α-KAlH4: theory against experiment

### Highest zone-center phonon (calculated without LO-TO splitting)
| source | value | notes |
|---|---|---|
| DFT (r2SCAN) | 1845 cm⁻¹ | calculated |
| expt. | 1779 cm⁻¹ | Raman |

### Volume
| source | value | notes |
|---|---|---|
| DFT (r2SCAN) | 15.17 Å³/atom | calculated |
| r2SCAN+rVV10 | 14.67 Å³/atom | calculated |
| expt. | 16.02 Å³/atom | diffraction |

### Density
| source | value | notes |
|---|---|---|
| DFT (r2SCAN) | 1.28 g/cm³ | calculated |
| r2SCAN+rVV10 | 1.32 g/cm³ | calculated |
| expt. | 1.24 g/cm³ | - |

### Formation energy
| source | value | notes |
|---|---|---|
| r2SCAN+rVV10 | -0.279 eV/atom | calculated |
| the RPA on formation and cohesion (on r2SCAN's orbitals) | -0.3 eV/atom | calculated |
| DFT (r2SCAN) | -0.274 eV/atom | calculated |
| expt. | -183.7 kJ/mol, or -0.3173 eV/atom | formation enthalpy, single crystal, 298 K |
| expt. | -166.6 kJ/mol, or -0.2878 eV/atom | formation enthalpy |